First-principles data

When SnSb2S2Te2 (R3m) is calculated with r2SCAN meta-GGA (remark: doubtful: it includes the strain energy of another functional's geometry), the formation energy is -0.20 eV per atom. When cubic perovskite barium ruthenate (under uniaxial strain of +2% in the [111] direction, other dimensions fixed) is calculated with GGA-PBEsol, the spin polarisation near the Fermi level is 3.77 % and the uniaxial stress, positive in tension is 5.539 GPa. We ran BLYP on YBi2 (Cmcm) (remark: doubtful) and found that its density of states within about 0.2 eV of the Fermi level is 0.544 states/eV per atom. When barium aluminum niobate (Fm-3m) is calculated with r2SCAN+rVV10, the volume is 12.6 Å³ per atom. We ran PET-OMat-S (machine-learned potential) on TiCrC2 (P4/mmm) and found that its formation energy is -0.33 eV per atom. We ran PET-OMat-S (machine-learned potential) on MoNbCo6 (P4/mmm) (remark: without LO-TO splitting) and found that its highest zone-center phonon frequency is 246 cm⁻¹. We ran GGA-PBE on La2FeScO6 (P4/mmm) (at 20 GPa) and found that its volume is 11.3 Å³ per atom. When ordered Hf0.5Zr0.5O2 (P-4m2) ((100) in-plane biaxial strain of -1.5%) is calculated with LAK, the volume is 11.2 Å³ per atom. When ordered LiCl0.8Br0.2 (Immm) (at 2.5 GPa) is calculated with GGA-PBEsol, the volume is 15.9 Å³ per atom. We ran GGA-PBE on LiCe2ZnIn2 (P-6m2) and found that its density is 6.793 g/cm³, its mean distance to the nearest neighbour is 2.886 Å, its lattice constant a is 5.026 Å, its lattice constant c is 6.505 Å and its mean distance from the Ce site to its 14 nearest neighbours is 3.320 Å. We ran GGA-PBE on CdZnGa4O8 (F-43m) (same cell size and shape as CdZnIn4O8) (remark: doubtful) and found that its hole mass (harmonic mean over directions) is 1.971 m_e. When NiAs-type titanium arsenide (P63/mmc) is calculated with GGA-PBE, the formation energy is -0.91 eV per atom. When InAl2GaP3Sb (P1) (same cell size and shape as InAl2GaAs3Sb) is calculated with r2SCAN meta-GGA, the hole mass (harmonic mean over directions) is 0.217 m_e. We ran GGA-PBE on Ga3PAs2 (Cm) (uniaxial strain ∥ [010]: -1%) and found that its theoretical band gap is 0.56 eV. We ran DFT-LDA on hafnium nitride (P63/mmc) (remark: doubtful) and found that its mean Fermi velocity is 5.159 10⁵ m/s. When bismuth sulfide (R-3m) is calculated with rev-vdW-DF2, the lowest optical phonon at the zone centre (negative if imaginary) is 45.31 cm⁻¹. We ran MS2 on copper tungstate (P-1) ((010) in-plane biaxial strain of +3%) and found that its theoretical band gap is 0.94 eV. When unstrained CuWO4 (triclinic, wolframite-related, P-1) is measured, the band gap is 2.3 eV (300 K, optical absorption). When Zr2Ta3C5 (R-3m) ((0001) in-plane biaxial strain of -3.6%) is calculated with SCAN, the theoretical band gap is 0.00 eV. We ran GGA-PBEsol on IrBi2 (P21/c) (remark: doubtful) and found that its volume is 24.5 Å³ per atom. We ran GGA-PBEsol on ordered Sn0.25Ge0.75O2 (P2) (uniaxial strain ∥ [001]: +2%) (remark: doubtful) and found that its hole mass (harmonic mean over directions) is 2.008 m_e. We ran rVV10 on bismuth oxybromide (Pnma) (remark: without LO-TO splitting) and found that its highest zone-center phonon frequency is 451 cm⁻¹. When HfZrSnS6 (P3m1) is calculated with GW (G0W0 from PBE), the theoretical band gap is 1.78 eV. We ran SevenNet-0 (machine-learned potential) on ordered Ga0.5In0.5Sb (P3m1) and found that its volume is 33.3 Å³ per atom. We ran GGA-PBEsol on Li2BiNbO6 (R-3) and found that its volume is 11.2 Å³ per atom. When TaVO5 (P21/m) ((001) in-plane biaxial strain of +2.4%) is calculated with GGA-PBEsol, the lattice constant a is 4.006 Å, the lattice constant b is 3.813 Å, the lattice constant c is 12.14 Å, the density is 5.584 g/cm³, the mean distance to the nearest neighbour is 1.793 Å and the shortest distance from V to its first shell of neighbours is 1.585 Å. We ran GGA-PBEsol on skutterudite iridium triantimonide and found that its lowest optical phonon at the zone centre (negative if imaginary) is 80.42 cm⁻¹. When Cd2Hg5Te7 (R3m) is calculated with Stillinger-Weber (force field), the volume is 33.8 Å³ per atom. We ran PBEsol+D3(BJ) on NaCl-type potassium iodide and found that its mean electronic relative permittivity is 3.080, its long-wavelength refractive index (mean over directions) is 1.755 and its birefringence (extraordinary less ordinary index) is 0.000. Experiment gives it an electronic permittivity of 2.59 and a refractive index of 1.6201 (cubic, at 10020 nm). When PbMgS2 (R3m) is calculated with rev-vdW-DF2, the theoretical smallest direct gap is 1.667 eV. When Ga2InP3 (P3m1) (-2.25% biaxial strain in the (0001) plane, other dimensions held) is calculated with GLLB-SC, the theoretical smallest direct gap is 2.090 eV. We ran GGA-PBE on ZrTaSiGe (Pmmm) (at 4 GPa) and found that its lattice constant a is 3.757 Å, its lattice constant b is 4.807 Å, its lattice constant c is 7.566 Å, its density is 9.063 g/cm³, its mean distance to the nearest neighbour is 2.656 Å and its shortest distance from Si to its first shell of neighbours is 2.643 Å. When Ga6Al2PAs7 (P3m1) is calculated with MACE-MPA-0 (machine-learned potential), the bulk modulus is 72 GPa.